Calculated properties

| Formula | Symmetry | System | expt. | Method | Remark | Result |
|---|---|---|---|---|---|---|
| SnGeSTe | R3m, #160 | Sb dopant on a Te site, 1 out of 7 | - | PW91 | doubtful: it includes the strain energy of another functional's geometry | substitution energy E_sub 1.0 eV |
| RbAuBr3 | C2/m, #12 | - | volume 33.93 Å³/atom (diffraction) | GGA-PBEsol | - | volume 32 Å³ per atom |
| Co | Fd-3m | (111) surface, 5.6 Å film | - | GGA-PBEsol | - | magnetization M 1.7 Bohr magnetons per atom |
| diamond cubic Si | Fd-3m | P substituting for Si, 3.12% P | undoped Si (diamond cubic, Fd-3m): band gap 1.12 eV (300 K, absorptance spectroscopy with Tauc analysis) | r²SCAN | - | calculated widest DOS gap near the Fermi level EF 0.712 eV; calculated energy separation between the highest filled and lowest empty states 0.000 eV |
| wurtzite ZnO | P63mc | (10-10) surface, 11.4 Å film | bulk ZnO (P63mc): band gap 3.2 eV (bulk) | HSE | - | calculated lowest direct band-gap energy E_dir 2.446 eV |
| B2CTe | R3m, #160 | - | - | GGA-PBEsol | - | electronic DOS in a window of about ±0.2 eV centered on the Fermi energy 0.206 states/eV per atom; Fermi-surface average of vF 8.488 10⁵ m/s |
| 2H-TaS2 | P63/mmc | sheet, 2 layers | - | PBE+D3(BJ) | - | mean nearest-neighbour (NN) spacing 2.468 Å; geometric thickness (center to center of the outermost atoms) 9.031 Å; average interlayer spacing 5.891 Å |
| IrRh2Sn | I4/mmm, #139 | (1 0 0)-oriented surface, film thickness 7.9 Å | - | r²SCAN | - | electron work function 4.9 eV |
| HgZn3S4 | P-4m2 | Sb substituting for Hg, under +1.2% of biaxial strain in the (001) plane (on the ordered crystal's own axes), 1 in 4 | - | DFT-LDA | doubtful: it includes the strain energy of another functional's geometry | substitution energy E_sub 2.2 eV |
| WSiC2 | R3m, #160 | (11-20)-oriented surface, film thickness 6.2 Å | - | r²SCAN | - | EA 4.6 eV |
| wurtzite MgTe | P6_3mc, #186 | (10-10)-oriented surface, film thickness 11.9 Å | - | r²SCAN | doubtful: it includes the strain energy of another functional's geometry | E_surf 0.4 J/m² |
| bcc Nb | - | (1 1 0)-oriented surface, film thickness 7.0 Å | Nb (Im-3m): mean surface energy 2.1 J/m² (high temperature, printed temperature unit doubtful) | WC | doubtful: it includes the strain energy of another functional's geometry | E_surf 2.4 J/m² |